## Na6MnCl8 [Fm-3m]
r2SCAN meta-GGA results
average volume per atom: 23.2 A^3/atom
measured: volume = 23.59 Å³/atom (diffraction)

## Mg3CoO4 [R-3m]
r2SCAN+U results
mass per unit volume: 4.33 g cm⁻³
E_compound − E_competing phases: 6 meV per atom

## LuReO2N2 [Cmcm]
GGA-PBE results
computed band gap Eg: 1.71 eV

## tetragonal VIr
r2SCAN meta-GGA results
mass per unit volume: 14.71 g cm⁻³
E_compound − E_competing phases: 42 meV per atom
atomisation energy per atom: 6.46 eV atom⁻¹
total density of states (TDOS) at EF: 0.78 per eV per atom

## ScTcSn4 [I4/mcm]
r2SCAN meta-GGA results
bulk modulus: 95 GPa

## AlOBr [Pmmn]
r2SCAN+rVV10 results
mass per unit volume: 4.15 g cm⁻³
E_compound − E_competing phases: 50 meV per atom
atomisation energy per atom: 5.07 eV atom⁻¹

## Sr2Bi [I4/mmm]
HSE06 hybrid DFT results
computed band gap Eg: 0.00 eV

## KBr3 [Pnma]
GGA-PBE results
computed minimum direct band gap: 2.27 eV

## MgTi2B2O2 [R-3m]
GGA-PBE results
shear modulus μ: 156 GPa
Young modulus: 374 GPa

## Sc2C [R-3m]
r2SCAN meta-GGA results
net magnetization: 0.06 μ_B/atom

## L12 Mn3Rh
GGA-PBE results
heat of formation: -0.09 eV atom⁻¹

## Co3Ni4Sn [Fmmm]
r2SCAN meta-GGA results
mass per unit volume: 9.32 g cm⁻³
E_compound − E_competing phases: 141 meV per atom
atomisation energy per atom: 4.44 eV atom⁻¹
total density of states (TDOS) at EF: 0.59 per eV per atom

## RbCoFeF7 [Pc]
r2SCAN+U results
mass per unit volume: 3.90 g cm⁻³
E_compound − E_competing phases: 19 meV per atom

## NiP2 [Pnnm]
HSE06 hybrid DFT results
computed band gap Eg: 0.00 eV
measured: NiP2 (monoclinic, C2/c): band gap = 0.5 eV (polycrystal, thermal gap, extrapolated to 0 K, resistivity versus temperature)

## Mg2TiO4 [P4122], start: r²SCAN
GW (G0W0@r2SCAN) results
computed band gap Eg: 6.08 eV

## CdCrO3(SO4) [P-1]
r2SCAN meta-GGA results
heat of formation: -1.56 eV atom⁻¹

## CsMnFe2F9 [Cmmm]
r2SCAN meta-GGA results
heat of formation: -2.80 eV atom⁻¹

## LiYbAs [P4/nmm]
r2SCAN meta-GGA results
mass per unit volume: 7.03 g cm⁻³
E_compound − E_competing phases: 29 meV per atom
atomisation energy per atom: 3.34 eV atom⁻¹
total density of states (TDOS) at EF: 0.23 per eV per atom

## LiMnPO4·6H2O [R3c]
r2SCAN+U+rVV10 results
heat of formation: -1.44 eV atom⁻¹

## K4TiMn2As4 [I-42m]
r2SCANh results
heat of formation: -0.76 eV atom⁻¹

## PaBeGa [P63/mmc]
r2SCAN meta-GGA results
shear modulus μ: 84.4 GPa
Young modulus: 204 GPa

## AlB2-type ThSi2
r2SCAN meta-GGA results
net magnetization: 0.00 μ_B/atom

## Mn2RuP2 [P42/nmc], transition: Curie
PBE linear response results
Curie-Weiss temperature from linear response: 1265 K
magnon band width W_mag (linear-response method): 373 meV

## GdMgCuAu [F-43m]
GGA-PBE results
bulk modulus: 73 GPa